{"compound": "wurtzite GaN", "space_group": "P63mc", "system": "+3% biaxial strain in the (10-10) plane, other dimensions held", "method": "WC", "lowest Γ-point phonon frequency excluding acoustic modes (imaginary reported as negative) [1/cm]": 137.3}
{"compound": "LiBeAs", "space_group": "P63mc", "method": "AM05", "hole effective mass mh* harmonically averaged over directions [m_e]": 0.227}
{"compound": "intermetallic SrLaAgCu", "space_group": "F-43m", "method": "DFT-PBEsol", "calculated E_gap [eV]": 0.0}
{"compound": "intermetallic Nb₂Pd", "space_group": "Fmmm", "system": "(100) biaxial strain, ε = +1%", "method": "HSE12s", "density of states N(E) averaged over approximately EF ± 0.2 eV [states/eV per atom]": 0.573, "Fermi velocity averaged over the Fermi surface [10⁵ m/s]": 6.090, "total energy per atom referenced to zero strain [meV per atom]": 1.788, "mean in-plane stress σ∥ (positive = tensile) [GPa]": 1.719}
{"compound": "ordered Cd₀.₂₅Zn₀.₇₅S", "space_group": "Amm2", "system": "(001) biaxial strain, ε = +1.6%", "method": "DFT (r2SCAN)", "εs": 9}
{"compound": "intermetallic IrRhPt₁₀", "space_group": "I4/mmm", "system": "(001) biaxial strain, ε = -1.5%", "method": "mBEEF", "density of states N(E) averaged over approximately EF ± 0.4 eV [states/eV per atom]": 1.419}
{"compound": "intermetallic Ag₄Hg", "space_group": "Immm", "method": "DFT (r2SCAN)", "density ρ [g cm⁻³]": 11.57, "mean distance to the closest neighbouring atom [angstrom]": 2.880, "a [angstrom]": 2.926, "b-axis length [angstrom]": 4.167, "lattice parameter c [angstrom]": 14.88, "⟨d⟩ from the Hg site to its 12 NNs [angstrom]": 2.980}
{"compound": "strontium copper silicide SrCu₂Si₂", "space_group": "I4/mmm", "method": "hybrid DFT (HSE06)", "calculated E_gap [eV]": 0.0}
{"compound": "potassium niobium oxide KNbO₃", "space_group": "P4mm", "system": "+2% axial strain in the [001] direction", "method": "hybrid DFT (HSE06)", "atomic volume [Å³/atom]": 13, "measured": "unstrained KNbO3 (P4mm): volume = 12.98 Å³/atom (diffraction)"}
{"compound": "intermetallic VCo", "space_group": "Cmmm", "method": "RPA@r²SCAN", "remark": "doubtful: it includes the strain energy of another functional's geometry", "ΔEf [eV per atom]": -0.1}
{"compound": "silver barium iridium hydride AgBaIrH₆", "space_group": "F-43m", "method": "DD-RSH-CAM", "calculated minimum direct band gap [eV]": 5.641}
{"compound": "LaHBrI", "space_group": "P6₃mc", "method": "rVV10", "ΔEf [eV per atom]": -1.7}
{"compound": "ordered Cs₁.₅K₀.₅AuAs", "space_group": "Pm", "method": "DFT-PBEsol", "remark": "doubtful", "average electronic part of the relative permittivity": 7.533, "directionally averaged long-wavelength refractive index": 2.745}
{"compound": "hafnium niobium silicide Hf₂NbSi", "space_group": "P4/mmm", "system": "at the lattice parameters of Hf₂NbGa", "method": "MS-B86bl", "calculated E_gap [eV]": 0.0}
{"compound": "magnesium cadmium palladium silicide MgCdPd₃Si", "space_group": "R3m", "system": "-1.6% axial strain in the [1-100] direction", "method": "MACE-MPA-0 (machine-learned potential)", "lowest Γ-point phonon frequency excluding acoustic modes (imaginary reported as negative) [1/cm]": -37.91}
{"compound": "beryllium mercury tin arsenide BeHgSn₂As₄", "space_group": "I-42m", "method": "DFT-PBEsol", "atomic volume [Å³/atom]": 25}
{"compound": "ordered Mg₀.₂Zn₀.₈S₀.₆Te₀.₄", "space_group": "Imm2", "method": "DFT-PBEsol", "remark": "without LO-TO splitting", "highest phonon wavenumber at q = 0 (without LO–TO splitting) [1/cm]": 350}
{"compound": "moganite (SiO₂)", "system": "under biaxial strain of +3% in the (100) plane, other dimensions fixed", "method": "hybrid DFT (HSE06)", "calculated minimum direct band gap [eV]": 7.768, "total energy per atom referenced to zero strain [meV per atom]": 4.317, "mean in-plane stress σ∥ (positive = tensile) [GPa]": 1.986, "measured": "unstrained SiO2 (P42/mnm): optical gap = 8.75 eV (single crystal, 290 K, optical absorption threshold)"}
{"compound": "intermetallic Ni₃InAl₂", "space_group": "P4/mmm", "method": "PET-OMat-S (machine-learned potential)", "ΔEf [eV per atom]": -0.5}
{"compound": "magnesium europium arsenide Mg₂EuAs₂", "space_group": "P-3m1", "system": "(0001) biaxial strain, ε = -1%", "method": "hybrid DFT (HSE06)", "atomic volume [Å³/atom]": 24}
{"compound": "In4Au4BiSb3", "space_group": "P-43m", "method": "DFT (r2SCAN)", "ΔEf [eV per atom]": -0.1}
{"compound": "indium cobalt bismuth antimonide In₄Co₄BiSb₃", "space_group": "P-43m", "method": "AM05", "ΔEf [eV per atom]": 0.0}
{"compound": "ruthenium platinum phosphide RuPtP", "space_group": "F-43m", "method": "hybrid DFT (HSE06)", "remark": "without LO-TO splitting", "highest phonon wavenumber at q = 0 (without LO–TO splitting) [1/cm]": 326}
{"compound": "intermetallic YCu₂Ga₂", "space_group": "I4/mmm", "method": "N12", "ΔEf [eV per atom]": -0.5}
{"compound": "mercury tin lead sulfide Hg₄SnPb₃S₄", "space_group": "P3m1", "method": "DFT-PBEsol", "atomic volume [Å³/atom]": 26}
{"compound": "intermetallic ZrRuPdGa", "space_group": "F-43m", "method": "hybrid DFT (HSE06)", "atomic volume [Å³/atom]": 16}
{"compound": "CaSiAs₂", "space_group": "I-42d", "method": "DFT (r2SCAN)", "me* [m_e]": 0.46}
{"compound": "Ti2FeIr2PtAl2", "space_group": "P-4m2", "method": "DFT-PBEsol", "magnetization M [μB/atom]": 0.0}
{"compound": "Sc₄ZnP₄S", "space_group": "R3m", "method": "vdW-DF2", "ΔEf [eV per atom]": -1.1}
{"compound": "MgHg3O4", "space_group": "P-43m", "method": "MACE-MPA-0 (machine-learned potential)", "remark": "without LO-TO splitting", "highest phonon wavenumber at q = 0 (without LO–TO splitting) [1/cm]": 469}
{"compound": "ordered In₀.₇₅Al₀.₂₅Sb₀.₅As₀.₅", "space_group": "R3m", "method": "DFT-PBEsol", "remark": "without LO-TO splitting", "highest phonon wavenumber at q = 0 (without LO–TO splitting) [1/cm]": 335}
{"compound": "beta-Cu2HgI4", "space_group": "I-42m", "system": "+1.5% uniaxial strain along [001]", "method": "GFN1-xTB (tight binding)", "lowest Γ-point phonon frequency excluding acoustic modes (imaginary reported as negative) [1/cm]": 54.50}